Calculated properties

## CrC6O6 (chromium hexacarbonyl) (Pnma, No. 62)
rVV10 results
formation energy: -0.8 eV per atom

## Pb2V2O5(SeO3)2 (P-1, No. 2)
BEEF-vdW results
formation energy: -1.6 eV per atom

## Pb7O4(BO3)Br3 (C2/c, No. 15)
HSE06 results
formation energy: -1.3 eV per atom

## Ruddlesden-Popper strontium orthotitanate
r2SCAN results
formation energy: -3.4 eV per atom
observed: formation enthalpy = -2288 kJ/mol (298 K, Kubaschewski's thermochemical tables)

## BaFe12O19 (P63/mmc)
r²SCAN+U results
formation energy: -1.8 eV per atom

## OsO2 (P42/mnm)
vdW-DF3-opt2 results
formation energy: -1.1 eV per atom
observed: formation enthalpy = -295.8 kJ/mol (298.15 K, solid-electrolyte emf with DSC heat capacity)

## barium zinc vanadium oxide Ba2ZnV2O8 (P2_1/c, No. 14)
rVV10 results
formation energy: -2.8 eV per atom

## BiSeI (bismuth selenoiodide) (Pnma, No. 62)
PBE+D3 results
formation energy: -0.4 eV per atom
observed: formation enthalpy = -102.4 kJ/mol (powder, 298 K, EMF with an ionic-liquid electrolyte)

## Ba3GeS5 (Pnma, No. 62)
HSE06 results
formation energy: -1.8 eV per atom

## Ba(IO3)2·H2O (C2/c, No. 15)
MS2 results
formation energy: -1.1 eV per atom
observed: formation enthalpy = -1337 kJ/mol for Ba(IO3)2(H2O) (monoclinic, 298 K)

## Tl4Nb2S11 (P-1)
vdW-DF-cx results
formation energy: -0.6 eV per atom

## aragonite calcium carbonate (Pnma, No. 62)
PBE results
formation energy: -2.3 eV per atom
observed: formation enthalpy = -1207 kJ/mol, or -2.502 eV/atom (orthorhombic)

## PdGa (P213)
r²SCAN+D4 results
formation energy: -0.7 eV per atom
observed: formation enthalpy = -143 kJ/mol (give or take 0.024, by high-temperature direct synthesis calorimetry)

## B3 aluminum antimonide
PBEsol results
formation energy: -0.1 eV per atom
observed: formation enthalpy = -0.26 eV/atom (cubic, 298 K)

## strontium chromium oxide Sr3Cr2O8 (R-3m, No. 166)
r²SCAN+U results
formation energy: -2.7 eV per atom

## α-Bi2O2(SeO3)
HSEsol results
formation energy: -1.1 eV per atom
observed: formation enthalpy = -884.5 kJ/mol, or -1.146 eV/atom (298.15 K, determinations scatter widely, none recommended, decomposition vapour pressure)

## zircon-type dysprosium vanadate
r²SCAN0 results
formation energy: -3.4 eV per atom

## Tl2Cu2SnS4 (Ibam)
PBE0 results
formation energy: -0.4 eV per atom

## MgBr2 (magnesium bromide) (P-3m1, No. 164)
HSE06+D3 results
formation energy: -1.7 eV per atom
observed: formation enthalpy = -524 kJ/mol, or -1.81 eV/atom (298 K)

## ruthenium vanadium germanide Ru2VGe (Fm-3m, No. 225)
HSEsol results
formation energy: -0.7 eV per atom

## B6O (boron suboxide) (R-3m, No. 166)
LDA results
formation energy: -0.8 eV per atom

## half-Heusler MnPtSn (F-43m)
r2SCAN results
formation energy: -0.6 eV per atom

## L21 Ni2TaAl
PET-OMat (a learned potential that was trained on PBE), at its own relaxed structure and not DFT's results
formation energy: -0.5 eV per atom

## NaCl-type neodymium nitride
PBE results
formation energy: -1.3 eV per atom
observed: formation enthalpy = -73 kcal/mol, or -1.58 eV/atom (NaCl type)